B1 Ga1 N1 P1 (C2/m, monoclinic) was studied in vdW-DF2, where its volume equals 15.5 Å³ per atom.

Within LDA, Mo1 S4 Ta1 (P$\bar{6}$m2, hexagonal) (-0.5% uniaxial strain along [0001]) is found to have a volume of 17.4 Å³ per atom.

Within r²SCAN, Eu3SnZnTe5 (R3m) (+1.5% biaxial strain in the (0001) plane) is found to have a volume of 32.9 Å³ per atom.

TbMnSb2 (P4/nmm) (+2.4% biaxial strain in the (001) plane) was studied in GGA-PBEsol, where its volume equals 22.9 Å³ per atom.

ordered In$_{0.8}$Ga$_{0.2}$N (I$\bar{4}$, tetragonal) (+1.2% biaxial strain in the (001) plane) was studied in r2SCAN+D4, where its volume equals 14.6 Å³ per atom.

Within LDA, δ-WN (+3% uniaxial strain along [0001]) is found to have a volume of 10.0 Å³ per atom. When unstrained WN (P-6m2) is measured, the volume is 10.23 Å³/atom (diffraction).

Within GGA-PBEsol, Ta2AsP (Imm2) (Imm2 order with 17% unlike pairs) is found to have a volume of 16.3 Å³ per atom.

Within LDA, B2 RuAl (Pm$\bar{3}$m, cubic) (-1.6% biaxial strain in the (110) plane) is found to have a volume of 12.7 Å³ per atom. Measurements on unstrained RuAl (Pm-3m) find a volume of 13.39 Å³/atom (diffraction).

Au4 W1 (I4/m, tetragonal) was studied in EAM (force field), where its volume equals 17.4 Å³ per atom.

Ba2 Bi2 Mg1 (Cmc2$_{1}$, orthorhombic) (-0.8% uniaxial strain along [010]) was studied in r²SCAN, where its volume equals 40.4 Å³ per atom.

C3H6N10Te3 (P1) (at 2 GPa) was studied in rVV10, where its volume equals 11.8 Å³ per atom.

Within PET-MAD-S 1.6+D3(BJ) (machine-learned potential), F4 Ge1 (Fdd2, orthorhombic) (remark: doubtful: it relaxed to a cell whose proportions differ from the given one's by over 8%) is found to have a volume of 16.1 Å³ per atom. Measurements on F4 Ge1 (I-43m) find a volume of 16.50 Å³/atom (diffraction).

Within rev-vdW-DF2, ordered In$_{2}$SSe$_{1.5}$Te$_{0.5}$ (Pm, monoclinic) is found to have a volume of 26.9 Å³ per atom.

Al5 Rh4 Ti1 (P4/mmm, tetragonal) was studied in LDA, where its volume equals 13.4 Å³ per atom.

Within HSE, MgCdTe2 (Amm2) is found to have a volume of 35.2 Å³ per atom.

Within rVV10, Hf2 Nb1 S5 Te1 (P3m1, trigonal) is found to have a volume of 23.0 Å³ per atom.

Within r2SCAN+D3(BJ), C$_{4}$H$_{10}$N$_{2}$S$_{4}$ (P2$_{1}$/c, monoclinic) (at 6 GPa) (remark: doubtful: the k-mesh, or the interpolation on it, may be too coarse) is found to have a volume of 8.9 Å³ per atom.

Within TPSS, RuIrCo (Pmm2) (remark: doubtful) is found to have a volume of 12.9 Å³ per atom.

Within r²SCAN, Bi1 Ca2 Cd1 P1 (Cmc2$_{1}$, orthorhombic) is found to have a volume of 27.1 Å³ per atom.

Bi3 Se1 Te5 Tl3 (Cm, monoclinic) was studied in GGA-PBEsol, where its volume equals 33.4 Å³ per atom.

Within r²SCAN, Be1 Ge1 Li1 Na1 Se4 (I$\bar{4}$, tetragonal) (+1% uniaxial strain along [001]) is found to have a volume of 23.1 Å³ per atom.

Within LDA+U, Bi1 K1 O6 Ti2 (R3, rhombohedral) is found to have a volume of 12.0 Å³ per atom.

Within rev-vdW-DF2, Bi2Sb2STe5 (P2/m) (+1% biaxial strain in the (001) plane) is found to have a volume of 32.7 Å³ per atom.

Within PET-MAD-S 1.6 (machine-learned potential), Se2 Te1 (P4$_{1}$2$_{1}$2, tetragonal) is found to have a volume of 31.1 Å³ per atom.